Calculated properties

HSE06@PBE run on cubic KTaO3 finished: calculated smallest direct gap = 4.510 eV; vs measured: smallest direct gap 4.15 eV (295 K, spectroscopic ellipsometry)
GGA-PBE run on δ′-NbN (P63/mmc) finished: lowest optical phonon at the zone centre (negative if imaginary) = 165.7 cm⁻¹
r2SCAN meta-GGA run on GaAlN2 (gallium aluminum nitride) (P3m1) finished: volume = 11 Å³ per atom
DFT-LDA run on Sn3GeO4 (Cm), at 4 GPa finished: hole mass (harmonic mean over directions) = 0.862 m_e
HSE06@PBE run on InGaAl2O6 (indium gallium aluminum oxide) (R3), biaxial ε∥ = +2%, (0001) plane finished: calculated smallest direct gap = 4.356 eV
GGA-PBEsol run on HfSnO4 (hafnium tin oxide) (P21/m), biaxial ε∥ = +0.5%, (010) plane finished: volume = 12 Å³ per atom
GGA-PBEsol run on YScGaN3 (yttrium scandium gallium nitride) (P3m1), with the lattice vectors of YScInN3 finished: electron effective mass = 0.41 electron masses
LAK run on intermetallic AgCuAl3 (P3m1) finished: density of states within about 0.2 eV of the Fermi level = 0.231 states/eV per atom